Calculations on Mn6GaBi (P-6m2) (+1.6% uniaxial strain along [0001], other dimensions held) with PBE yield a computed E_g of 0.00 eV.

Calculations on Ti₂SiGeN₄O₂ (#1) (-0.5% (001) biaxial strain) with PBE yield a computed E_g of 2.49 eV.

Calculations on CuAuTe (#63) with HSE06 yield a computed E_g of 0.00 eV.

In the lab, unstrained ScCuO2 (3-layer polytype, R-3m) shows an optical gap of 3.88 eV (powder, UV-vis absorption spectra). With PBE0, we obtain for delafossite ScCuO₂ (#166) (+2.4% [0001] uniaxial strain, lateral dimensions fixed) a computed E_g of 4.41 eV.

Calculations on cubic ScPb₂TaO₆ (#225) with HSEsol yield a computed E_g of 3.98 eV.

With HSE06@PBE, we obtain for Li3As (P63/mmc) a computed E_g of 1.20 eV.

Experimentally, SiC (6H, P63mc) has a band gap of 3.02 eV (indirect). With HSE06@PBE, we obtain for SiC (#187) a computed E_g of 1.44 eV.

Calculations on Sr₂SnTiO₆ (#25) with HSEsol yield a computed E_g of 3.82 eV.